Computed values

Crystal & Symmetry & System & Theory & Remark & Result & lab value \\
\hline
ordered W0.25Mo0.75Se2 & P-6m2 & - & HSE06@PBE & - & calculated widest DOS gap near the Fermi level EF 1.183 eV; calculated HOMO-LUMO gap 1.183 eV & - \\
SnAgNa2 & P63/mmc & (10-10) face, film thickness 8.4 Å & PBE & - & calculated band gap 0.00 eV & - \\
alpha-FeBiO3 & - & Co atom occupying a Fe lattice site (CoFe), substituted fraction x = 1/6 & PBE & doubtful & substitutional energy 1.24 eV & - \\
Sc2Sb2Se2STe3 & - & sheet & r2SCAN & doubtful: it includes the strain energy of another functional's geometry & mixing enthalpy ΔH_mix with respect to Sc2Sb2Se3Te3 and Sc2Sb2S3Te3 in the same 2D structure -4.404 meV per atom & - \\
Zr4N4Cl3Br & - & neutral Br-on-Cl antisite (site 2 of 2) in a sheet, 36-atom cell & PBE & doubtful & valence band maximum below the vacuum level 6.55 eV & - \\
hexagonal Li3P & P63/mmc & Se substituting for P, 1 in 6 & r2SCAN & doubtful: the moment doesn't fit the electron count, so bands are partly filled on this k-mesh & net spin magnetization integrated over the cell 0.850 μB; largest atomic spin magnetic moment 0.011 μB & - \\
Sn3MgO4 & Pmm2 & 2D sheet, N = 2 layers & LDA & doubtful & conduction band minimum below the vacuum level 3.89 eV & - \\
ordered ZnSe0.5S0.5 & P3m1 & Al atom occupying a Zn lattice site (AlZn) (next to 3 S and 1 Se), substituted fraction x = 1/16 & r2SCAN & - & lattice constant a 3.925 Å; length of lattice vector c 12.82 Å; average distance from the dopant site to its 4 nearest neighbors 2.349 Å; relative change in volume per atom 1.119 % & - \\
SnGe2SiO8 & P-1 & - & AM05 & - & hole conductivity effective mass (directional harmonic mean) 1.314 m0 & - \\
Li3Au2F5 & Immm & - & r2SCAN & doubtful: it includes the strain energy of another functional's geometry & E_form -2.09 eV/atom & - \\
NiPdGeSi & P21/m & neutral Ge on the Pd site (GePd), periodic cell with 32 atoms & PBEsol & - & mean radial shift ⟨Δr⟩ of the defect's first neighbours (negative if inward) 0.039 Å; largest displacement of a host atom 0.317 Å & - \\
alpha-quartz GeO2 & - & (0001) face, film thickness 7.6 Å & PBE0@PBE & - & calculated band gap 5.41 eV & bulk GeO2 (hexagonal, quartz type, P3121): band gap = 6.6 eV \\
GaZnNi2 & P4/mmm & - & WC & - & N(E) within ~0.2 eV of EF 0.529 states/eV per atom; ⟨vF⟩ 5.288 10⁵ m/s & - \\
tetragonal SiS2 & I-42d & - & PET-OMAD-S (machine-learned potential) & - & E_form -0.66 eV/atom & SiS2 (Ibam): formation enthalpy = -250 kJ/mol (298 K, thermochemical tables) \\
corundum-type In2O3 & R-3c & (0001) face, film thickness 14.6 Å & PBEsol+D3(BJ) & - & conduction band minimum below the vacuum level 5.17 eV & In2O3 (Ia-3): electron affinity = 4.5 eV \\
PtSe & P42/mmc & - & PBEsol & - & N(E) within ~0.4 eV of EF 0.287 states/eV per atom & - \\